Computed values

cubic Mg$_{2}$LiGe in F-43m
functional: MS2
cell volume per atom: 18.7 Å^3/atom

rhombohedral ordered In$_{0.6}$Ga$_{0.4}$As$_{0.2}$Sb$_{0.8}$ in R3m, ε$_{biax}$ = -2.4% in the (0001) plane
functional: MACE-MPA-0 (machine-learned potential)
cell volume per atom: 31.4 Å^3/atom

monoclinic TiMoN$_{2}$ in C2/m, ε$_{biax}$ = -0.8% in the (100) plane
functional: PET-MAD-S 1.6 (machine-learned potential)
cell volume per atom: 9.8 Å^3/atom

tetragonal ordered CsGeCl$_{1.5}$Br$_{1.5}$ in P-4m2, at a pressure of 1 GPa
functional: PET-OMAD-S (machine-learned potential)
cell volume per atom: 29.5 Å^3/atom

hexagonal titanium digermanide in P6/mmm
functional: GGA-PBEsol
cell volume per atom: 16.0 Å^3/atom
measured: TiGe2 (Fddd): volume 15.97 Å³/atom (diffraction)

orthorhombic TaMoSn$_{2}$S$_{8}$ in Pmm2
functional: PBE+D3(BJ)
cell volume per atom: 20.6 Å^3/atom

rhombohedral RuPt in R-3m, ε$_{biax}$ = +1% in the (0001) plane
functional: DFT-LDA
cell volume per atom: 14.1 Å^3/atom

monoclinic ordered Ge$_{0.25}$Si$_{0.75}$O$_{2}$ in P2/m, ε$_{biax}$ = +1% in the (010) plane
functional: CHGNet 0.3.0 (machine-learned potential)
cell volume per atom: 8.6 Å^3/atom

WMoO6 in Cmmm
functional: GGA-PBE
cell volume per atom: 15.3 Å^3/atom

tetragonal ordered Mg$_{0.5}$Zn$_{0.5}$O in P-4m2, ε$_{biax}$ = +0.75% in the (001) plane
functional: GGA-PBE
cell volume per atom: 12.3 Å^3/atom

orthorhombic ordered ZnSe$_{0.6}$Te$_{0.4}$ in Imm2, +2% uniaxial deformation along [001]
functional: Stillinger-Weber (force field)
cell volume per atom: 25.2 Å^3/atom

titanium(IV) oxide(B) in C2/m, ε$_{biax}$ = -1.6% in the (001) plane
functional: GGA-PBE
cell volume per atom: 12.0 Å^3/atom
measured: unstrained TiO2 (P42/mnm): volume 10.39 Å³/atom (300 K, diffraction)

tetragonal ordered Hf$_{0.75}$Zr$_{0.25}$O$_{2}$ in I-42m, ε$_{biax}$ = +1.5% in the (100) plane
functional: GGA-PBE
cell volume per atom: 11.7 Å^3/atom

tetragonal ordered Ni$_{3}$Ge$_{0.5}$Si$_{0.5}$ in P4/mmm
functional: PET-OMAD-S (machine-learned potential)
cell volume per atom: 10.6 Å^3/atom

tetragonal Fe$_{2}$CoNi in P4/mmm, ε$_{biax}$ = +0.5% in the (001) plane
functional: GGA-PBE
cell volume per atom: 11.6 Å^3/atom

TiTaAl6 in P4/mmm
functional: EAM (force field)
cell volume per atom: 16.8 Å^3/atom